Simulation summary

compound, space group, theory, remark, volume [Å^3/atom], lab value
Ag₂HgOSeSiTe₂, "Cm, no. 8", r²SCAN, -, 27.0, -
Rh8Co, I4/mmm, r²SCAN, not the ground state, 13.5, -
Au₆Bi₃SbSn₂, "Amm2, no. 38", PET-OMAD-S (machine-learned potential), -, 23.9, -
AlAsB₃NP₂, "Pm, no. 6", GFN1-xTB (tight binding), -, 12.4, -
Al₃As₂GaIn₂P₄, "Cm, no. 8", r²SCAN, -, 22.9, -
LaYMo2O8, I-4m2, PBEsol, -, 15.0, -
TiNb, Pm-3m, r²SCAN, -, 17.3, -
Co₅FeZr₆, "Cmmm, no. 65", PBEsol, -, 15.5, -
CaMoO₄ (calcium molybdate), "P4/nbm, no. 125", WC, -, 12.5, CaMoO4 (I41/a): volume = 12.98 Å³/atom (diffraction)
CdSb₄Sn₂Zn, "I4̄, no. 82", PBEsol, -, 32.6, -
CdNaS₃Sb, "C2/c, no. 15", HSE06, -, 24.0, -
Mo₂NiW₃, "Amm2, no. 38", r2SCAN+rVV10, -, 14.9, -
Pd₇Pt₂, "P3̄1m, no. 162", PBEsol, -, 14.6, -
Cr₃Fe₅V, "Imm2, no. 44", MACE-MPA-0 (machine-learned potential), -, 11.9, -
Pd3AgCu3AuIn4, P3m1, r²SCAN, -, 16.6, -
Ge₂Ni₂TiZr, "P4̄m2, no. 115", HSE06, -, 15.7, -